GaB26As27 (I-4m2)
functional: DFT-r2SCAN
volume: 14.0 Å³/atom

MnNi6Ir (Fm-3m)
functional: DFT-r2SCAN
volume: 11.4 Å³/atom

Hf18 N36 Zn17 (No. 156)
functional: DFT-r2SCAN
volume: 12.2 Å³/atom

Ca2 O24 Pd1 S6 Sn1 (No. 146)
functional: HSEsol
volume: 13.9 Å³/atom

Ta (tantalum) (No. 51)
functional: DFT-r2SCAN
volume: 18.1 Å³/atom
experiment: Ta (P-421m): volume = 18.34 Å³/atom (diffraction)

Sr4Pb4FeAl3V4O24 (P-43m)
functional: DFT-r2SCAN
volume: 11.2 Å³/atom

PdF<sub>2</sub> (palladium(II) fluoride) (No. 205)
functional: DFT-HSE06
volume: 12.8 Å³/atom
experiment: PdF2 (P42/mnm): volume = 13.87 Å³/atom (diffraction)

Be2 C2 Si1 (No. 137)
functional: r²SCAN+rVV10
volume: 8.2 Å³/atom

Al2 Cu2 Se1 Te3 (No. 5)
functional: r²SCAN+rVV10
volume: 25.6 Å³/atom

Al7 Co8 (No. 164)
functional: DFT-r2SCAN
volume: 11.3 Å³/atom

Fe5 Si2 Ti1 (No. 166)
functional: DFT-r2SCAN
volume: 11.0 Å³/atom

LaRuRhH2 (C2/c)
functional: DFT-r2SCAN
volume: 12.9 Å³/atom

CaGd3Tb4N8 (R-3m)
functional: DFT-r2SCAN
volume: 15.2 Å³/atom

LiMgMnIn14As16 (Fmm2)
functional: r²SCAN+rVV10
volume: 27.1 Å³/atom

Mo8 N12 Na3 (No. 12)
functional: DFT-r2SCAN
volume: 10.6 Å³/atom

Ca2 F7 Rb3 (No. 139)
functional: r²SCAN+rVV10
volume: 18.4 Å³/atom

Nb5 O16 Ru3 (No. 1)
functional: DFT-r2SCAN
volume: 11.2 Å³/atom

Cs2 In15 Sc15 Te32 (No. 166)
functional: r²SCAN+rVV10
volume: 30.9 Å³/atom

CsSc9Ir8Pt4Al5Te2 (Pmmm)
functional: DFT-r2SCAN
volume: 18.8 Å³/atom

Cs2 La2 O10 Ti3 (No. 139)
functional: r²SCAN+U+rVV10
volume: 14.3 Å³/atom

Hf3NiAl8 (C2/m)
functional: DFT-r2SCAN
volume: 16.2 Å³/atom

La2NiO4 (P42/ncm)
functional: DFT-HSE06
volume: 13.6 Å³/atom
experiment: volume = 13.51 Å³/atom (diffraction)

O4 Te1 Zn1 (No. 83)
functional: DFT-PBEsol
volume: 14.0 Å³/atom

Al1 As2 Au1 Ga2 Te2 (No. 115)
functional: r²SCAN+rVV10
volume: 26.0 Å³/atom

Cu2 Ge1 Rh2 Zn2 (No. 139)
functional: r²SCAN+rVV10
volume: 12.8 Å³/atom

Ti2Si2AsTe (P4mm)
functional: DFT-r2SCAN
volume: 17.1 Å³/atom

Ac1 Cd1 Sb1 Se1 (No. 59)
functional: r²SCAN+rVV10
volume: 31.5 Å³/atom

Mg2RhPd (Fm-3m)
functional: DFT-r2SCAN
volume: 15.1 Å³/atom

SiC<sub>2</sub>H<sub>4</sub>F<sub>4</sub> (No. 2)
functional: r²SCAN+rVV10
volume: 10.9 Å³/atom

Ge1 La3 N1 (No. 63)
functional: r²SCAN+rVV10
volume: 26.9 Å³/atom

B3 Sn1 Ti2 (No. 164)
functional: DFT-r2SCAN
volume: 11.7 Å³/atom

Cu1 I4 La1 (No. 125)
functional: r²SCAN+D4
volume: 36.0 Å³/atom